Simulation summary

crystal  space group  system  theory  remark  top zone-centre optical mode [cm-1]  measured
BaSe3  P-421m  -  PET-OMAD-S (machine-learned potential)  without LO-TO splitting  245  -
zinc-blende GaAs  -  under +6.75% shear between [110] and [001]  optB88-vdW  without LO-TO splitting  264  unstrained GaAs (F-43m): highest zone-centre phonon 269 cm⁻¹ (far-infrared ellipsometry)
ordered PbI0.25Cl1.75  Pm  -  LDA  without LO-TO splitting  216  -
AuAgMg2  Fm-3m  -  PBEsol  without LO-TO splitting  258  -
hexagonal-diamond Ge  -  under uniaxial strain of -2.25% in the [11-20] direction, other dimensions fixed  PBEsol  without LO-TO splitting  296  unstrained Ge (4-layer polytype, P63/mmc): highest zone-centre phonon 299 cm⁻¹ (powder, Raman)
In2AlP2Sb  I-4m2  -  PW91  without LO-TO splitting  368  -
SiO2  P6322  at p = 2 GPa  MACE-MPA-0 (machine-learned potential)  without LO-TO splitting  1244  SiO2 (P42/mnm) at ambient pressure: highest zone-centre phonon 966.2 cm⁻¹ (Raman)
LaCuTi2O6  P4/mmm  -  LDA  without LO-TO splitting  818  -
cubic BaTiO3  -  at p = 4 GPa  PBEsol  without LO-TO splitting  482  BaTiO3 (P4mm) at ambient pressure: highest zone-centre phonon 519 cm⁻¹ (polycrystal, Raman)
2H-WSe2  P63/mmc  -4.5% equibiaxial strain in (0001)  PBE+D3(BJ)  without LO-TO splitting  315  unstrained WSe2 (P63/mmc): highest zone-centre phonon 310 cm⁻¹ (resonant Raman scattering)
MgSiNSb  P3m1  uniaxial [0001] strain of +2%  revPBE  without LO-TO splitting  810  -
CaH12O6Br2  P321  uniaxial [0001] strain of +0.5%  PBEsol  without LO-TO splitting  3514  -
HgCd3S2Se2  P3m1  -  SevenNet-l3i5+D3(BJ) (machine-learned potential)  without LO-TO splitting  277  -
KCrO2  R-3m  -  PBEsol  not the ground state; without LO-TO splitting  537  -
Pb2ZrHfO6  P4mm  -  SevenNet-l3i5 (machine-learned potential)  without LO-TO splitting  749  -
Ca4GeBr4  P-43m  -  PBEsol  without LO-TO splitting  211  -
RbOH  Cmcm  -  revPBE  without LO-TO splitting  3606  -
Y2NBr3  Ibam  -  SevenNet-l3i5 (machine-learned potential)  without LO-TO splitting  583  -
HgCl2  R-3m  -  LDA  without LO-TO splitting  222  -
LiCdF3  Pm-3m  -  PET-MAD-S 1.6 (machine-learned potential)  without LO-TO splitting  618  -
NbW2  I4/mmm  -  PET-MAD-S 1.6 (machine-learned potential)  without LO-TO splitting  229  -
Pb3MgO4  P4/mmm  -  PBEsol  without LO-TO splitting  580  -
Sn3SSeTe  I4mm  -  PET-OMat-S (machine-learned potential)  without LO-TO splitting  183  -
Ca2SbBr  P-6m2  -  PET-OMat-S (machine-learned potential)  without LO-TO splitting  196  -